## (0 0 1) monoclinic Ag6Al surface (C2/m), 6.3 Å thick film
PBEsol results
electron work function: 4.26 eV

## orthorhombic CaAg2 (Imma)
r²SCAN results
lattice parameter a: 4.666 angstrom
lattice constant b: 7.267 angstrom
unit-cell parameter c: 8.149 angstrom
expt.: a = 4.68, b = 7.26, c = 8.14 Å (diffraction, on the paper's own axes)

## Heusler ScPd2In (Fm-3m)
r²SCAN results
volume per atom: 17.4 Å3/atom

## RbAgHgSe2 (C2/m), (010) surface, 8.8 Å film
r2SCAN+D4 results
remark: doubtful: it includes the strain energy of another functional's geometry
γ_surf: 0.26 J/m^2

## PtNiAgAl3 (P3m1)
PBEsol results
remark: without LO-TO splitting
top zone-centre optical mode: 366 cm-1

## orthorhombic CdAlInO4 (Imma)
MACE-MPA-0 (machine-learned potential) results
polycrystalline shear wave velocity: 3.055 km/s
ΘD (elastic): 438.8 K

## orthorhombic ordered InAs0.75Sb0.25 (Pmm2), tin substituting for arsenic (Sn_As) (site 2 of 2), substitution level 1/12
vdW-DF3-opt2 results
remark: doubtful: it includes the strain energy of another functional's geometry
substitution energy E_sub: 1.09 eV

## (1 1 0) tetragonal Nb4VIr5 surface (P4/mmm), 6.0 Å thick film
HSE06 results
electronic DOS in a window of about ±0.2 eV centered on the Fermi energy: 0.675 states/eV per atom

## delafossite YCuO2 (R-3m)
vdW-DF3-opt1 results
calculated largest energy gap near the Fermi level: 2.695 eV
calculated highest occupied to lowest unoccupied eigenvalue gap: 2.695 eV
expt.: YCuO2 (phase not stated): optical gap 3.5 eV

## (11-20) rhombohedral CaNbO3 surface (R3c), 8.3 Å thick film
HISS results
remark: doubtful: it includes the strain energy of another functional's geometry
γ_surf: 1.19 J/m^2

## (1 0 0) orthorhombic HfTi2N2 surface (Immm), 7.7 Å thick film
PBEsol results
γ_surf: 3.16 J/m^2

## tetragonal MgCuIn4 (I4/mcm), neutral copper monovacancy (V_Cu), supercell size: 24 atoms, reference: pure elements
mBEEF results
remark: doubtful: it includes the strain energy of another functional's geometry
E_form: 0.57 eV

## (1 0 0) tetragonal TaCoNi surface (I4mm), 4.7 Å thick film
LDA results
remark: doubtful: it includes the strain energy of another functional's geometry
γ_surf: 3.55 J/m^2

## triclinic Mg4Si3GeP2As6 (P1)
PET-OMAD-S (machine-learned potential) results
polycrystalline shear wave velocity: 2.695 km/s
ΘD (elastic): 316.2 K

## (0 1 0) orthorhombic MgCdZnTe3 surface (Imm2), 4.5 Å thick film
PBEsol results
conduction band minimum below the vacuum level: 3.34 eV

## In4Ga2As3Sb3 (P3m1), Sn substituting for In (site 4 of 4), 1 in 12
LDA results
calculated highest occupied to lowest unoccupied eigenvalue gap: 0.000 eV